First-principles data

alpha-SnO (P4/nmm), +1.6% biaxial strain in the (001) plane, other dimensions held
functional: revPBE+D3(BJ)
remark: without LO-TO splitting
top optical phonon: 506 cm-1

ZrGeO4 (Cmmm)
functional: r2SCAN+D3(BJ)
remark: without LO-TO splitting
top optical phonon: 814 cm-1
observed: ZrGeO4 (I41/a): highest zone-centre phonon = 802 cm⁻¹ (powder, Raman spectroscopy)